Calculated properties

| compound | symmetry | system | measured | theory | remark | result |
|---|---|---|---|---|---|---|
| Ca2Ag3La | P4/mmm | - | - | HSEsol+SOC | - | density of states within about 0.2 eV of the Fermi energy 0.627 states/eV per atom |
| ScRh2Pt | P4/mmm | - | - | PBEsol+SOC | - | computed energy gap 0.00 eV |
| ZrCoZnIn intermetallic | F-43m, No. 216 | - | - | PBEsol+DMFT | - | largest paramagnetic-state d-shell local moment at long times 0.286 μB; maximum instantaneous local moment of a d shell 1.448 μB |
| Ag3Cu intermetallic | Pm-3m, No. 221 | - | - | r2SCAN | without LO-TO splitting | maximum zone-center phonon frequency (no LO-TO splitting) 182 cm^-1 |
| Ca2SeH2 | I4/mmm, No. 139 | - | - | MACE-MPA-0 (machine-learned potential) | - | mean atomic volume 16.8 A^3/atom |
| MgCN2 | P63/mmc, No. 194 | under 1.5 GPa pressure | - | HSE06 | - | computed energy gap 4.92 eV |
| W4Nb3Mo intermetallic | Cm, No. 8 | biaxially strained by +1.5% in the (001) plane, cell otherwise fixed | - | r2SCAN+D3(BJ) | - | computed energy gap 0.00 eV |
| AgCNS | Pnnm, No. 58 | - | - | HSE06 | - | largest C–ligand distance in the first coordination shell 1.158 Å |
| AlGa4N5 | I4/m | - | Al0.2Ga0.8N (alloy, wurtzite, P63mc): band gap = 3.88 eV (film, 295 K, optical transmission) | HSE06 | - | computed smallest valence-to-conduction band gap at the same k-point 2.815 eV |
| Pd2AuZn3 intermetallic | P4/mmm, No. 123 | under 5 GPa pressure | - | r2SCAN | - | lattice parameter a 2.922 Å; c-axis length 9.894 Å; mass per unit volume 11.91 g cm⁻³; average nearest-neighbour interatomic distance 2.626 Å; minimum distance from Au to its nearest neighbors 2.716 Å; largest Au–ligand distance in the first coordination shell 2.922 Å |
| K3NaSe4O10 | Pm | on the lattice of K3NaS4O10 | - | r2SCAN | without LO-TO splitting | maximum zone-center phonon frequency (no LO-TO splitting) 903 cm^-1 |
| Rh4Ga3Ge (rhodium gallium germanide) | P4/mmm, No. 123 | - | - | SevenNet-l3i5 (machine-learned potential) | without LO-TO splitting | maximum zone-center phonon frequency (no LO-TO splitting) 210 cm^-1 |
| Ga4BiSb3 (gallium bismuth antimonide) | P-43m, No. 215 | - | - | PET-OMAD-S (machine-learned potential) | - | B_0 46 GPa |
| B19 TiAu | Pmma, No. 51 | - | TiAu (Pm-3m): volume = 17.23 Å³/atom (diffraction) | PET-OMat-S (machine-learned potential) | - | mean atomic volume 17.1 A^3/atom |
| CaCd2ZnTe4 (calcium cadmium zinc telluride) | I-4, No. 82 | - | - | PBEsol | - | computed energy gap 1.23 eV |
| SrNiSO6 | P312 | - | - | r2SCAN+rVV10 | - | mean atomic volume 11.3 A^3/atom |